{"compound": "Ta3Ni2", "space_group": "I4/mmm", "system": "neutral Ta vacancy (13-fold site), 25-atom cell, Ta-rich", "method": "r2SCAN+SOC", "formation energy [eV]": 3.6}
{"compound": "HKNaP", "space_group": "P3m1", "method": "HSE06", "calculated min. direct gap [eV]": 2.151, "orientationally averaged effective hole mass (harmonic average) [m₀]": 0.976}
{"compound": "MnS₆Te₂", "space_group": "C2/m", "system": "freestanding sheet, 1L", "method": "HSEsol", "electron affinity [eV]": 5.7}
{"compound": "AlAsIn₃Sb₃", "space_group": "P3m1", "system": "neutral arsenic on the antimony site (site 1 of 3), 32-atom supercell, referenced to the pure elements", "method": "r²SCAN", "formation energy [eV]": -0.3}
{"compound": "B₄Rh₃Sc", "space_group": "P6₃/m", "system": "neutral vacancy on the rhodium sublattice, supercell size: 32 atoms", "method": "PBEsol", "density of states N(E) averaged over approximately EF ± 0.4 eV [states/eV per atom]": 0.243}
{"compound": "α-tantalum", "system": "substitutional yttrium impurity, 1 out of 32", "method": "r2SCAN+rVV10", "density of states N(E) averaged over approximately EF ± 0.4 eV [states/eV per atom]": 1.246}
{"compound": "AuMoTi₂", "space_group": "P4/mmm", "system": "(110) slab, 9.1 Å thick film", "method": "r2SCAN+SOC", "density of states N(E) averaged over approximately EF ± 0.2 eV [states/eV per atom]": 0.786}
{"compound": "Ag₄CuIn₃", "space_group": "P3m1", "system": "(11-20) slab, 7.7 Å thick film", "method": "r²SCAN", "remark": "doubtful", "density of states N(E) averaged over approximately EF ± 0.2 eV [states/eV per atom]": 0.355}
{"compound": "Pb₂SeSnTe₂", "space_group": "P1", "system": "neutral lead on the tin site (next to 1 Se and 5 Te), 24-atom supercell, referenced to the pure elements", "method": "PET-OMat-S (machine-learned potential)", "formation energy [eV]": -0.2}
{"compound": "Pb₃SeTe₂", "space_group": "C2/c", "system": "(010) slab, 6.7 Å thick film", "method": "mBEEF", "electron affinity [eV]": 4.5}
{"compound": "Cs2HgSnTe4", "space_group": "I-42m", "method": "r²SCAN", "orientationally averaged effective hole mass (harmonic average) [m₀]": 0.598}
{"compound": "Cu₅GePt₂", "space_group": "Pbam", "system": "(100) slab, 7.9 Å thick film", "method": "HSE06", "E_vac − EF [eV]": 4.5}
{"compound": "Al₄As₄GaP", "space_group": "Cm", "system": "(010) slab, 4.0 Å thick film", "method": "HSE06", "average nearest-neighbor distance ⟨dNN⟩ [angstrom]": 2.356, "vertical distance between the film's topmost and bottommost nuclei [angstrom]": 2.603, "separation of the closest pair of atoms [angstrom]": 2.286}
{"compound": "rutile MoO2", "space_group": "P42/mnm", "system": "(110) surface, 6.5 Å film", "method": "HSE06", "density of states N(E) averaged over approximately EF ± 0.2 eV [states/eV per atom]": 0.072, "spin polarization near the Fermi level [%]": 100, "max. atomic spin moment ms [μ_B]": 1.316}
{"compound": "Ga3Al2As4Sb", "space_group": "Cm", "system": "(010) surface, 6.1 Å film", "method": "HSE06", "calculated band gap Eg [eV]": 0.8}
{"compound": "Ge₄Ni₂TiZr", "space_group": "P4mm", "method": "LDA", "density of states N(E) averaged over approximately EF ± 0.4 eV [states/eV per atom]": 0.687}
{"compound": "Hf₃Se₉TeTi₂", "space_group": "P3m1", "method": "r2SCAN+D3(BJ)", "lattice parameter a [angstrom]": 3.696, "c [angstrom]": 31.04}
{"compound": "BaRh2Zn", "space_group": "R3m", "system": "(11-20) surface, 8.7 Å film", "method": "rev-vdW-DF2", "E_vac − EF [eV]": 3.4}
{"compound": "scheelite-type barium tungstate", "method": "evGW@r2SCAN", "calculated band gap Eg [eV]": 7.9}
{"compound": "Ba₂In₂O₅ (barium indate)", "space_group": "C2/m", "method": "r²SCAN", "volume [Å³ per atom]": 17, "lab value": "Ba2In2O5 (Ima2): volume 16.97 Å³/atom (diffraction)"}
{"compound": "AgPdS₄", "space_group": "P2/c", "method": "HSE06", "calculated band gap Eg [eV]": 0.0}
{"compound": "Fe₂Mn₂Ni₅Pt₄", "space_group": "Cm", "method": "SOGGA", "remark": "doubtful: it includes the strain energy of another functional's geometry", "formation energy [eV atom⁻¹]": -0.1}
{"compound": "LiNiSO4F", "space_group": "P-1", "method": "PBEsol+U", "max. atomic spin moment ms [μ_B]": 1.772}
{"compound": "AuNiSb", "space_group": "F-43m", "system": "neutral boron interstitial defect, supercell size: 24 atoms", "method": "HSE06", "density of states N(E) averaged over approximately EF ± 0.4 eV [states/eV per atom]": 0.353}
{"compound": "Mg2HfZr3In2", "space_group": "Fmmm", "method": "r2SCAN+SOC", "remark": "doubtful: it includes the strain energy of another functional's geometry", "formation energy [eV atom⁻¹]": -0.2}
{"compound": "Ti4GaSn", "space_group": "P-6m2", "method": "PBEsol", "calculated band gap Eg [eV]": 0.0}
{"compound": "Ga₃Mn", "space_group": "P4₂/mnm", "system": "(100) slab, 12.3 Å thick film", "method": "PBEsol", "average nearest-neighbor distance ⟨dNN⟩ [angstrom]": 2.394, "vertical distance between the film's topmost and bottommost nuclei [angstrom]": 10.71, "separation of the closest pair of atoms [angstrom]": 2.242}
{"compound": "RbPt2Se3", "space_group": "R-3m", "system": "neutral Pt vacancy (4-fold site), 24-atom cell, from the pure elements", "method": "LDA", "remark": "doubtful: it includes the strain energy of another functional's geometry", "formation energy [eV]": 1.8}
{"compound": "CoPS (cobalt phosphosulfide)", "space_group": "P2₁/c", "system": "(001) slab, 13.3 Å thick film", "method": "HISS", "VBM depth below vacuum [eV]": 6.1}
{"compound": "Bi₂Li₃Nd", "space_group": "P-3m1", "method": "HSE06", "calculated band gap Eg [eV]": 0.0}
{"compound": "BaSi₂ (barium disilicide)", "space_group": "P4₃32", "system": "cesium dopant on a barium site, 1 out of 16", "method": "r²SCAN", "lattice parameter a [angstrom]": 6.750, "average distance from the dopant site to its 8 nearest neighbors [angstrom]": 3.472, "atomic volume change ΔΩ/Ω0 [%]": 0.577}
{"compound": "Ba₃SiO₅ (tribarium silicate)", "space_group": "I4/mcm", "system": "nickel dopant on a silicon site, 1 out of 4", "method": "DSH", "remark": "doubtful: the run may have ended in a false, metastable or unconverged electronic or spin state", "calculated largest gap near EF [eV]": 4.356, "calculated occupied-unoccupied gap [eV]": 0.000, "max. atomic spin moment ms [μ_B]": 2.328}